[r²SCAN] BaGa2S6Si in P1: theoretical band gap = 3.2 eV; vs experiment: BaGa2S6Si (alloy, R3): band gap = 3.75 eV
[HSE] BeNa2Si5 in I-42d: theoretical band gap = 0.9 eV
[DD-r²SCANH] sodium metavanadate in Cc: theoretical band gap = 3.9 eV; vs experiment: NaVO3 (C2/c): band gap = 3.1 eV (powder, 295 K, diffuse reflectance)
[DD-RSH-CAM with spin-orbit coupling] NaSrP in P-62m: theoretical band gap = 2.3 eV